Computed values

We ran PET-OMat-S (machine-learned potential) on HfVO4 in Cmmm and found that its volume is 11.5 Å³/atom. We ran PET-OMAD-S (machine-learned potential) on rocksalt CTi in #225 and found that its volume is 9.9 Å³/atom. Experimentally, it has a volume of 10.13 Å³/atom (diffraction). When Te in #221 is calculated with DFT (PBEsol), the volume is 31.3 Å³/atom. In the lab, Te (P3121) shows a volume of 33.99 Å³/atom (diffraction). We ran MACE-MPA-0 (machine-learned potential) on InN₄Sc₂Y in #47 and found that its volume is 12.7 Å³/atom. When AsNbPTa in #44 is calculated with MACE-MPA-0 (machine-learned potential), the volume is 16.5 Å³/atom. We ran DFT (PBE) on D023 ZrAl3 in I4/mmm and found that its volume is 17.5 Å³/atom. In the lab, ZrAl3 (I4/mmm) shows a volume of 17.26 Å³/atom (diffraction). We ran DFT (PBEsol) on Hf4TlSn2 in Cmmm and found that its volume is 21.5 Å³/atom. When AlGaN₂ in #160 is calculated with PET-OMat-S (machine-learned potential), the volume is 11.2 Å³/atom.